rev-vdW-DF2 gives AlGaS2Se (space group Cmc21) a calculated minimum direct band gap of 2.250 eV. HSE06 predicts that germania (GeO2) (space group P21/c) has a calculated minimum direct band gap of 5.020 eV. Experimentally, GeO2 (rutile, P42/mnm) has a band gap of 4.68 eV. HSE06+D3(BJ) predicts that cinnabar-type mercuric selenide (+3.6% shear strain between [11-20] and [1-100]) has a calculated minimum direct band gap of 1.489 eV, a mh* (harmonic average over directions) of 0.750 m0 and a median energy of optical excitations of 4.244 eV. In the lab, unstrained HgSe (F-43m) shows a band gap of 0.0 eV (zero-gap material). In the lab, unstrained HgSe (zinc blende, F-43m) shows a hole mass of 0.78 m_e. PBEsol gives Rb3TlNa2Li2Te4 (space group Fmm2) a calculated minimum direct band gap of 2.086 eV. evGW@r2SCAN gives Ga2Mg3O6 (space group R3m) a calculated minimum direct band gap of 5.367 eV. HSE06+D3(BJ) gives magnesium scandium sulfide (MgSc2S4) (space group R-3m) (+5.4% shear strain between [11-20] and [1-100]) a calculated minimum direct band gap of 3.111 eV and a mh* (harmonic average over directions) of 1.176 m0. In the lab, unstrained MgSc2S4 (Fd-3m) shows a band gap of 3.0 eV (powder, 300 K, optical). HSE06+D3(BJ) predicts that C8H9NSe (space group P-1) (+0.75% biaxial strain in the (001) plane) has a calculated minimum direct band gap of 2.942 eV. HSE06 predicts that GeHgLi2S2Se2 (space group Fmm2) (on the lattice of Li2HgSiS2Se2) has a calculated minimum direct band gap of 2.227 eV, a Voigt–Reuss–Hill shear modulus of 17.96 GPa, an isotropic Young's modulus in the Voigt–Reuss–Hill (VRH) scheme of 47.50 GPa, a Poisson's ratio (Hill) of 0.322, a polycrystalline P-wave velocity of 3.798 km s⁻¹ and a S-wave velocity of the polycrystalline material of 1.946 km s⁻¹. HSE06 gives C3Ge6Si5 (space group Cm) (at 8 GPa) (remark: doubtful) a calculated minimum direct band gap of 0.222 eV. DD-r2SCANH gives AlH6Lu (space group R-3m) (at 4 GPa) a calculated minimum direct band gap of 4.049 eV. HSE06 gives CdMg5SSe5 (space group P3m1) a calculated minimum direct band gap of 3.208 eV and a mh* (harmonic average over directions) of 0.592 m0. HSE06 predicts that AgCa2Cl6Li (space group R3) has a calculated minimum direct band gap of 5.294 eV and a median energy of optical excitations of 10.80 eV. HSE06+D3 gives C5H8O3S2 (space group P21/c) (at 1 GPa) a calculated minimum direct band gap of 4.136 eV. r2SCAN-L predicts that cubic antiperovskite Ca3GeO (space group Pm-3m) (at 4 GPa) has a calculated minimum direct band gap of 0.147 eV. Experiment gives Ca3GeO (Imma) an optical gap of 0.8 eV (from a Tauc plot for a direct gap, at room temperature, by diffuse reflectance, on a pressed powder). HSE06 gives Al2In2NP3 (space group P3m1) (on the lattice of Ga2Al2NP3) a calculated minimum direct band gap of 0.278 eV. vdW-DF2 gives CCl2OS (space group P21/c) a calculated minimum direct band gap of 2.482 eV.